LAK run on ordered ZnS₀.₂₅Se₀.₇₅ (P4̄m2, No. 115) (remark: doubtful: it includes the strain energy of another functional's geometry) finished: enthalpy of formation = -0.95 eV atom⁻¹
vdW-DF2 run on Ge1 Si1 W1 (P4/mmm, No. 123) finished: enthalpy of formation = 0.31 eV atom⁻¹
GGA-PBEsol run on Li2CaThTe4 (P2/m) finished: orientationally averaged effective hole mass (harmonic average) = 0.666 m₀, Hill shear modulus = 17.74 GPa, Young's modulus (Voigt–Reuss–Hill average) = 45.14 GPa, polycrystalline Poisson's ratio ν (Hill average) = 0.272, longitudinal sound velocity vl (polycrystalline) = 3.147 km s⁻¹
r²SCAN+D3(BJ)-ATM run on Br4 Cl1 Nb1 Rb2 Se1 (I4mm, No. 107) (remark: doubtful) finished: effective mass of electrons = 1.39 m₀
HSE06 hybrid DFT run on SrMgZn2Ga2 (P-3m1) finished: minimum optical phonon frequency ω_min at the Γ point (imaginary modes negative) = 50.10 cm-1
r2SCAN meta-GGA run on CsKRb2Li4Te4 (I4mm) (remark: doubtful) finished: orientationally averaged effective hole mass (harmonic average) = 0.864 m₀
r2SCAN meta-GGA run on BaMg2S3 (Immm) finished: calculated bandgap = 2.40 eV
r²SCAN+rVV10 run on CuSiO3 (Pmma), +1% biaxial strain in the (001) plane, other dimensions held (remark: not the ground state) finished: magnetic moment per atom = 0.20 μB/atom
r2SCAN meta-GGA run on ordered Hg₀.₂₅Mg₀.₇₅S₀.₅Te₀.₅ (P3m1, No. 156) finished: minimum optical phonon frequency ω_min at the Γ point (imaginary modes negative) = 23.92 cm-1
r2SCAN meta-GGA run on N1 P1 Sc2 (R3̄m, No. 166) finished: intrinsic resistivity at 300 K = 25.4 μΩ cm
GGA-PBEsol run on ordered Ga₀.₇₅Al₀.₂₅P₀.₅As₀.₅ (Fmm2, No. 42) (remark: without LO-TO splitting) finished: highest-frequency Γ mode without LO–TO splitting = 410 cm-1
PBEsol+DMFT run on Hf6 In2 Mo3 Tl1 (Cmmm, No. 65) finished: largest paramagnetic-state d-shell local moment at long times = 0.083 μ_B, largest unscreened (instantaneous) d-shell local moment = 1.677 μ_B, quasiparticle mass renormalization = 1.038
r2SCAN meta-GGA run on Ba3 Lu2 O6 (I4/mmm, No. 139) finished: orientationally averaged effective hole mass (harmonic average) = 1.550 m₀
GGA-PBEsol run on MgCuO2 (Cmme), -1.5% uniaxial strain along [010] finished: density of states within about 0.2 eV of the Fermi energy = 0.249 states/eV per atom, strain energy = 1.610 meV atom⁻¹, uniaxial stress (+ tensile, − compressive) = -3.679 GPa
PET-OMat-S (machine-learned potential) run on Ag1 Hf1 Sc4 (P4/mmm, No. 123) (remark: without LO-TO splitting) finished: highest-frequency Γ mode without LO–TO splitting = 186 cm-1
TM run on Ca1 Sn2 Te3 (P3̄m1, No. 164) finished: enthalpy of formation = -0.74 eV atom⁻¹
HSE06 hybrid DFT run on Al1 As1 Ga2 P2 (Imm2, No. 44) (remark: doubtful) finished: effective mass of electrons = 0.35 m₀
HSE06 hybrid DFT run on Pt2AuCu (P4/mmm), on the lattice of Ni2AuCu finished: density of states within about 0.2 eV of the Fermi energy = 0.579 states/eV per atom, ⟨vF⟩ = 5.512 10⁵ m/s
GGA-PBEsol run on C1 Si7 (Cm, No. 8) (remark: without LO-TO splitting) finished: highest-frequency Γ mode without LO–TO splitting = 648 cm-1
PET-OMAD-S (machine-learned potential) run on lanthanum copper oxysulfide (LaCuOS) (P4/nmm, No. 129) finished: minimum optical phonon frequency ω_min at the Γ point (imaginary modes negative) = -36.78 cm-1
HSEsol run on MnCuGa (P63/mmc), +2.4% biaxial strain in the (11-20) plane, other dimensions held finished: magnetic moment per atom = 1.34 μB/atom
PET-OMAD-S (machine-learned potential) run on Al3 Ru1 Ti2 (P3m1, No. 156) (remark: doubtful: the cell is unstable against strain in DFT) finished: elastic stiffness c44 = 41.54 GPa, polycrystalline Poisson's ratio ν (Hill average) = 0.350, longitudinal sound velocity vl (polycrystalline) = 5.821 km s⁻¹, transverse sound velocity vt of the polycrystalline aggregate = 2.794 km s⁻¹, θD from the mean sound velocity = 374.8 K
GGA-PBEsol run on Cs4GaBr5 (I4) finished: incompressibility = 12 GPa
vdW-DF3-opt1 run on trilithium phosphide (Li₃P) (Pm3̄n, No. 223) finished: cell volume per atom = 13.2 A^3/atom; vs experimental value: Li3P (P63/mmc): volume 14.63 Å³/atom (167 K, diffraction)